C4H7ON (P-1): calculated and measured properties

Volume
- calculated, r²SCAN+rVV10: 7.74 Å³/atom
- experiment: 8.64 Å³/atom (296 K, diffraction)